Computed values

| Formula | Space group | Theory | Remark | Result | experimental value |
|---|---|---|---|---|---|
| YGdH2O2 | P-4m2, #115 | HSE06 | - | theoretical min. direct gap 4.97 eV; theoretical Eg^SOC 4.69 eV | - |
| MgCeSbN | P4/nmm, #129 | HSE06 | - | theoretical min. direct gap 0.77 eV | - |
| Sr5As2O2 | Ima2 | r2SCANh | - | theoretical min. direct gap 2.11 eV; theoretical Eg^SOC 1.97 eV; volumetric mass density 4.27 g/cc; energy above the convex hull of competing phases 44 meV/atom | - |
| Al2CTe | Pna21 | r2SCANh | - | theoretical min. direct gap 2.40 eV; volumetric mass density 4.32 g/cc; energy above the convex hull of competing phases 70 meV/atom | - |
| Ta2Pt2InGa | P-4m2 | HSE06 | - | theoretical min. direct gap 1.49 eV | - |
| RbB2PO6 | I-42d, #122 | HSE06 | - | theoretical min. direct gap 7.95 eV; theoretical Eg^SOC 7.95 eV | - |
| rubidium hexafluoroplatinate(IV) (Rb2PtF6) | P-3m1, #164 | r2SCAN0 | - | theoretical min. direct gap 6.29 eV; volumetric mass density 5.51 g/cc; energy above the convex hull of competing phases -76 meV/atom | - |
| RePbO4F | P-1, #2 | HSE06 | - | theoretical min. direct gap 4.46 eV; theoretical Eg^SOC 4.30 eV | - |
| Gd2GeO5 | P21/c, #14 | HSE06 | - | theoretical min. direct gap 5.63 eV | - |
| KLiLaTaO5 | P4/nmm | HSE06 | - | theoretical min. direct gap 4.99 eV; theoretical Eg^SOC 4.92 eV | - |
| InSbSi2Te6 | R3, #146 | HSE06 | - | theoretical min. direct gap 1.46 eV | - |
| HfGa2O5 | C2/m, #12 | HSE06 | - | theoretical min. direct gap 5.06 eV; volumetric mass density 6.39 g/cc; energy above the convex hull of competing phases 62 meV/atom | - |
| Al3GaAs4 | Pmn21, #31 | HSE06 | - | theoretical min. direct gap 2.17 eV; theoretical Eg^SOC 1.91 eV; volumetric mass density 4.07 g/cc; energy above the convex hull of competing phases 9 meV/atom | Ga0.25Al0.75As (alloy, F-43m): smallest direct gap 2.42 eV (300 K, Schottky barrier photoresponse), band gap 2.0 eV (300 K, indirect, Schottky barrier photoresponse) |
| AlAuGeTe4 | I-4, #82 | HSE06+D3 | - | theoretical min. direct gap 1.42 eV; volumetric mass density 6.65 g/cc; energy above the convex hull of competing phases 21 meV/atom | - |
| smithite (AgAsS2) | C2/c | HSE06 | - | theoretical min. direct gap 2.21 eV | band gap 1.95 eV (powder, diffuse reflectance absorption edge) |
| ThBiDy2LaO4Te | P4mm, #99 | HSE06 | 4f levels left out | theoretical min. direct gap 0.80 eV | - |
| PbGe3Te4 | R3m | HSE06 | - | theoretical min. direct gap 1.03 eV | - |
| orthorhombic NaTaO3 | Pnma | HSE06 | - | theoretical min. direct gap 4.21 eV | band gap 4.1 eV (orthorhombic, direct) |
| AlMgF5 | C2/c, #15 | HSE06 | - | theoretical min. direct gap 9.38 eV | - |
| Hf2CN2F6 | P42/mcm, #132 | r2SCANh | - | theoretical min. direct gap 3.92 eV; theoretical Eg^SOC 3.90 eV; volumetric mass density 4.94 g/cc; energy above the convex hull of competing phases 112 meV/atom | - |
| Zn2CdO3 | Cc, #9 | HSE06 | - | theoretical min. direct gap 1.72 eV | - |
| HfGeTe4 | Cm | HSE06 | - | theoretical min. direct gap 1.03 eV | - |
| lithium aluminum disulfide (LiAlS2) | P-4m2, #115 | r²SCAN | - | theoretical min. direct gap 3.82 eV | - |
| Be4TeO7 | F-43m, #216 | HSE06 | - | theoretical min. direct gap 3.53 eV; theoretical Eg^SOC 3.53 eV | - |
| Al4La2Sr6O15 | C2, #5 | HSE06 | - | theoretical min. direct gap 5.47 eV; volumetric mass density 4.63 g/cc | - |
| ZnCdCu4P16 | P-1, #2 | HSE06 | - | theoretical min. direct gap 1.41 eV | - |
| Li13I17 | C2, #5 | HSE06 | - | theoretical min. direct gap 2.33 eV | - |
| digallium triselenide (Ga2Se3) | Cmc21, #36 | HSE06 | - | theoretical min. direct gap 1.16 eV; theoretical Eg^SOC 1.12 eV | Ga2Se3 (α, sphalerite, F-43m): smallest direct gap 2.1 eV; Ga2Se3 (β, Cc): band gap 1.98 eV (300 K, indirect, optical absorption) |
| pyrite platinum diphosphide | - | HSE06 | - | theoretical min. direct gap 2.18 eV; volumetric mass density 9.25 g/cc; energy above the convex hull of competing phases -372 meV/atom | density 9.25 g/cm³ (pyrite) |
| LiO2 | Cccm | HSE06 | - | theoretical min. direct gap 2.80 eV | - |
| Cd4MgBaP4 | P-3m1, #164 | HSE06 | - | theoretical min. direct gap 1.23 eV; theoretical Eg^SOC 1.11 eV | - |
| Ca3Al2Sb4 | I-42d | HSE06 | - | theoretical min. direct gap 0.71 eV; volumetric mass density 4.25 g/cc; energy above the convex hull of competing phases 167 meV/atom | - |